{"formula": "Cr₂AuO₄", "sg": "No. 227", "xc": "PBE+U", "formation energy [eV/atom]": -1.6}
{"formula": "CuGaSiO₄", "sg": "No. 9", "xc": "HSE", "calculated smallest direct gap [eV]": 2.307}
{"formula": "Bi2Te3", "sg": "R-3m", "case": "-0.8% biaxial strain in the (0001) plane", "xc": "r2SCAN+D3(BJ)-ATM+SOC", "volume [Å³/atom]": 35, "expt.": "unstrained Bi2Te3 (R-3m): volume 33.95 Å³/atom (diffraction)"}
{"formula": "RuCoPdNi", "sg": "No. 47", "xc": "revPBE", "density of states within about 0.2 eV of the Fermi level [states/eV per atom]": 1.239, "spin polarisation near the Fermi level [%]": -18.32, "largest spin moment on one atom [μB]": 1.869}